Simulation summary

r²SCAN gives L21 MgNi$_2$Sb a volume of 14 Å³ per atom. As measured, it has a volume of 13.84 Å³/atom (diffraction).
r²SCAN gives (NF4)(HF2) in I-4m2 a calculated least direct gap of 3.39 eV.